Calculations on MoFe3B4 (space group Cm) with MACE-MPA-0 (machine-learned potential) yield a V/N of 8.6 Å^3/atom.

With PET-OMat-S (machine-learned potential), we obtain for monoclinic W2S3 (space group P21/m, #11) (+1% biaxial strain in the (001) plane) an E(ε) − E(0) of 1.975 meV/atom and a ⟨σ∥⟩ (tension positive) of 1.917 GPa.

Calculations on tetragonal FeIr4In3 (space group P4/mmm, #123) (+2.4% biaxial strain in the (001) plane) with DFT (PBEsol) yield a magnetization M of 0.54 μ_B/atom.

Calculations on monoclinic VRe (space group P21/m, #11) (+4.5% shear strain between [010] and [100]) with hybrid DFT (HSE06) yield a computed band gap of 0.00 eV.

With DFT (r2SCAN), we obtain for orthorhombic Mo2TiCrN4 (space group Imma, #74) (remark: doubtful) a computed band gap of 0.00 eV.

With DFT (r2SCAN), we obtain for tetragonal Nb3Os (space group P4/mmm, #123) a V/N of 16.8 Å^3/atom. Measurements on Nb3Os (Pm-3n) find a volume of 16.79 Å³/atom (diffraction).

With DFT (PBEsol), we obtain for stannite-type Cu2ZnGeSe4 (+2% biaxial strain in the (100) plane) a V/N of 21.7 Å^3/atom. In the lab, unstrained Cu2ZnGeSe4 (I-42m) shows a volume of 21.73 Å³/atom (diffraction).

With PET-OMAD-S (machine-learned potential), we obtain for orthorhombic ZrCoGe (space group Pnma, #62) a V/N of 15.0 Å^3/atom.

With SevenNet-l3i5 (machine-learned potential), we obtain for tetragonal Sr3Ga2Cu2O5Se2 (space group I4/mmm, #139) an E_form of -1.79 eV atom⁻¹.

Calculations on Ca2SnO4 (space group Pbam) (+3% biaxial strain in the (010) plane, other dimensions held) with LAK yield an E(ε) − E(0) of 20.87 meV/atom and a ⟨σ∥⟩ (tension positive) of 8.289 GPa.

Calculations on rhombohedral PtHgF6 (space group R-3, #148) (-0.8% uniaxial strain along [0001]) with DFT (PBEsol) yield a computed Eg (direct) of 1.751 eV.

With DFT (r2SCAN), we obtain for monoclinic NbMo4PtAl2 (space group Pm, #6) a computed band gap of 0.00 eV.

Calculations on orthorhombic Zr3Ga3Al2 (space group Pmmm, #47) (-0.75% biaxial strain in the (100) plane) with DFT (r2SCAN) yield an a-axis length of 4.043 Å, a b-axis lattice constant of 4.172 Å, a c lattice constant of 8.522 Å, a mass per unit volume of 6.200 g/cc, an average nearest-neighbor distance of 2.842 Å and a shortest Ga–X distance (X in the first shell) of 2.782 Å.

Calculations on tetragonal Na2Sc2SbCl5 (space group I4/mmm, #139) (at 1 GPa) with HSE06+D3(BJ) yield a computed Eg (direct) of 0.440 eV.

With hybrid DFT (HSE06), we obtain for monoclinic Pt3CoCu6Al2 (space group Cm, #8) a magnetization M of 0.17 μ_B/atom.

With BEEF-vdW, we obtain for tetragonal InTe (space group I4/mcm, #140) a computed Eg (direct) of 0.274 eV. Experimentally, InTe (I4/mcm) has a band gap of 0.4 eV (tetragonal TlSe-type, 77 K, scanning tunnelling spectroscopy).

Calculations on tetragonal Gd2MoO6 (space group I-42m, #121) with PET-OMat-S (machine-learned potential) yield a lowest zone-center optical phonon frequency (negative if imaginary) of 70.24 cm^-1.

With DFT (r2SCAN), we obtain for Mn2Ni4PtPd (space group Pmmm) an a-axis length of 3.673 Å, a b-axis lattice constant of 3.695 Å, a c lattice constant of 7.379 Å, a mass per unit volume of 10.71 g/cc, an average nearest-neighbor distance of 2.602 Å and a shortest Pd–X distance (X in the first shell) of 2.603 Å.

Calculations on a 2D form of ZrSnSSe3 (+1% uniaxial strain in its plane, at right angles to a shortest lattice vector) with MACE-MPA-0 (machine-learned potential) yield an E(ε) − E(0) of 0.589 meV/atom and a uniaxial membrane stress (negative in compression) of 0.440 N/m.

With DFT (r2SCAN), we obtain for orthorhombic Co5Al6 (space group Immm, #71) a V/N of 12.1 Å^3/atom.

Calculations on WCl6 (space group P-31m) with DD-r2SCANH yield a computed Eg (direct) of 3.152 eV.

Calculations on trigonal IrCoCu2Al6 (space group P-3m1, #164) (P-3m1 order with 0% unlike pairs) with DFT (r2SCAN) yield a mass per unit volume of 6.154 g/cc, an average nearest-neighbor distance of 2.440 Å, an a-axis length of 4.097 Å and a c lattice constant of 20.05 Å.

With DFT (PBEsol), we obtain for tetragonal Co3Mn2Al2Ni (space group P-4m2, #115) a computed band gap of 0.00 eV.

Calculations on rhombohedral Cd3Pb4S3Se4 (space group R3m, #160) with SevenNet-0 (machine-learned potential) yield an E_form of -0.52 eV atom⁻¹.

Calculations on monoclinic C2H6Te6 (space group P21/c, #14) with r2SCAN+D3(BJ) yield a D(E) averaged from about 0.4 eV below to about 0.4 eV above EF of 0.207 states/eV per atom.

With HSE06+D3, we obtain for HfPt2S2Se4 (space group P3m1) (-1.6% biaxial strain in the (0001) plane) an a-axis length of 3.602 Å, a c lattice constant of 17.36 Å, a mass per unit volume of 8.075 g/cc, an average nearest-neighbor distance of 2.485 Å, a shortest Pt–X distance (X in the first shell) of 2.400 Å and a longest Pt bond length in the first coordination shell of 2.477 Å.

Calculations on tetragonal MoIrCo6 (space group P4/mmm, #123) with DFT (r2SCAN) (remark: doubtful) yield a V/N of 11.8 Å^3/atom.

With LDA (VWN), we obtain for Ca2WInO6 (space group Fm-3m) (on the lattice of Ba2WInO6) a computed band gap of 0.00 eV.

Calculations on tetragonal Cu2CdGeTe4 (space group I-42m, #121) with hybrid DFT (HSE06) yield a V/N of 28.9 Å^3/atom.

Calculations on Hf2Ti3CN4 (space group I4mm) with DFT (LDA) yield a D(E) averaged from about 0.2 eV below to about 0.2 eV above EF of 0.361 states/eV per atom.

Calculations on rhombohedral LaYO3 (space group R-3, #148) (+0.75% biaxial strain in the (11-20) plane) with DFT (PBEsol) yield an E(ε) − E(0) of 0.919 meV/atom and a ⟨σ∥⟩ (tension positive) of 1.236 GPa.

With hybrid DFT (HSE06), we obtain for tetragonal PbBiSe2F (space group P4/nmm, #129) a mass per unit volume of 7.831 g/cc, an average nearest-neighbor distance of 2.668 Å, an a-axis length of 4.136 Å, a c lattice constant of 14.70 Å and an average of the 4 shortest interatomic distances from the Pb site of 2.568 Å.